Formula	Symmetry	Case	Functional	Remark	Result	experiment
As<sub>2</sub>Cd<sub>2</sub>Sr	No. 164	-2.4% (0001) biaxial strain	GGA-PBEsol	-	ε<sub>⊥</sub> (normal to the (0001) plane) 1.733 %	-
CaZnO2	Cm	-	GGA-PBE	-	volume 14 Å³/atom	-
Si<sub>2</sub>TaTi	No. 166	-	GGA-PBEsol	-	density of states N(E) averaged over approximately E<sub>F</sub> ± 0.2 eV 0.626 states/eV per atom; average band velocity magnitude at E<sub>F</sub> 3.938 10⁵ m/s	-
AuCoFePd	No. 47	-	SevenNet-l3i5 (machine-learned potential)	-	formation energy per atom 0.1 eV per atom	-
nickel monoaluminide	No. 59	-	RPBE	-	density of states N(E) averaged over approximately E<sub>F</sub> ± 0.2 eV 0.636 states/eV per atom; average band velocity magnitude at E<sub>F</sub> 4.418 10⁵ m/s	-
C<sub>4</sub>Fe<sub>13</sub>Lu<sub>4</sub>	No. 65	-	GGA-PBE	-	formation energy per atom -0.1 eV per atom	-
PbSe	-	sheet, +1.2% biaxial strain in its plane	HSEsol	-	electron affinity χ 3.3 eV	-
Ag<sub>3</sub>Li<sub>2</sub>	No. 139	+0.8% (001) biaxial strain	GGA-PBEsol	-	lattice parameter a 3.237 angstrom; lattice parameter c 14.80 angstrom; ρ 7.226 g/cc; avg. NN distance r<sub>NN</sub> 2.690 angstrom; min. Li–1NN distance 2.679 angstrom; longest Li bond length in the first coordination shell 3.237 angstrom	-
ordered W<sub>0.5</sub>Mo<sub>0.5</sub>S<sub>2</sub>	-	freestanding sheet	GGA-PBEsol	-	ionization potential 5.8 eV	-
r-BN	R3m	-	rVV10	-	Voigt–Reuss–Hill shear modulus 94.13 GPa; modulus of elasticity (Hill average) 230.2 GPa; elastic constant C<sub>11</sub> 872.4 GPa; elastic constant C<sub>12</sub> 188.7 GPa; elastic constant C<sub>13</sub> -0.94 GPa	BN (cubic, F-43m): shear modulus 409 GPa (isotropic average); BN (phase not stated): Young's modulus 85.91 GPa (ceramic, 296 K, hot-pressed, parallel orientation)
ordered AgI<sub>0.5</sub>Br<sub>0.5</sub>	No. 129	-	PET-MAD-S 1.6 (machine-learned potential)	-	volume 27 Å³/atom	-
lanthanum scandium oxide	No. 156	-	GGA-PBEsol	doubtful: the cell is unstable against strain in DFT	elastic constant C<sub>11</sub> 202.0 GPa; elastic constant C<sub>12</sub> 157.6 GPa; elastic constant C<sub>13</sub> 83.58 GPa; elastic constant C<sub>33</sub> 142.2 GPa; elastic constant C<sub>44</sub> 66.77 GPa	-
SrEu3O4	Pm-3m	-	PBEsol+U	-	density of states N(E) averaged over approximately E<sub>F</sub> ± 0.2 eV 0.047 states/eV per atom; spin polarization near the Fermi level 99.99 %; maximum spin magnetic moment on a single atom 6.725 μ_B	-
Ag4S3	R-3m	-	GGA-PBEsol	-	ρ 6.970 g/cc; avg. NN distance r<sub>NN</sub> 2.574 angstrom; lattice parameter a 3.877 angstrom; lattice parameter c 28.97 angstrom; avg. 1NN shell distance (S site) 2.632 angstrom	-
F<sub>6</sub>Mg<sub>2</sub>Sr	No. 164	-	GGA-PBEsol	-	effective mass of electrons 0.49 mₑ	-
SiTe<sub>2</sub>Ti	No. 25	-	r²SCAN	doubtful	average band velocity magnitude at E<sub>F</sub> 2.288 10⁵ m/s	-
SSe<sub>2</sub>Sn<sub>2</sub>Te	No. 156	-	DFT-LDA	-	density of states N(E) averaged over approximately E<sub>F</sub> ± 0.2 eV 0.467 states/eV per atom	-
NiPdSi<sub>2</sub>	No. 31	-2.4% axial strain in the [010] direction	PET-MAD-S 1.6 (machine-learned potential)	-	volume 13 Å³/atom	-
brannerite-type zinc metavanadate	-	-	PW91	-	calculated minimum vertical band gap 2.254 eV	smallest direct gap 2.6 eV (powder, diffuse reflectance)
B<sub>8</sub>N<sub>7</sub>Sb	No. 42	-	HSE06@PBE	-	calculated minimum vertical band gap 2.188 eV	-
NbPtTe<sub>4</sub>	No. 10	-	DFT-LDA	-	calculated band gap 0.0 eV	-
Al4HfTiO10	Amm2	+1.2% biaxial strain in the (001) plane	LAK	-	harmonic mean of the directional hole effective masses 1.128 mₑ	-
indium mononitride	-	-	GGA-PBE	-	B<sub>0</sub> 124 GPa	bulk modulus 140 GPa (wurtzite, 300 K, adiabatic, derived from measured elastic constants)
ScSbSe2Te	-	sheet, +2% biaxial strain in its plane	RPBE	-	strain-induced change in total energy 5.720 meV per atom; mean in-plane stress (σ<sub>xx</sub> + σ<sub>yy</sub>)/2 (negative in compression) 1.590 N/m	-